{"compound": "FeAsO4", "space_group": "I41md, tetragonal", "expt.": "FeAsO4 (P21/c): ordered moment 4.01 μB (for Fe, 4.2 K, time-of-flight neutron powder diffraction)", "method": "DFT (PBEsol)", "elastic constant C13 [GPa]": 142.9, "elastic constant C33 [GPa]": 570.5, "elastic constant C44 [GPa]": 156.7, "largest spin moment on one atom [μB]": 0.834, "Poisson's ratio (Hill average)": 0.270, "longitudinal speed of sound in a polycrystal [km/s]": 8.286}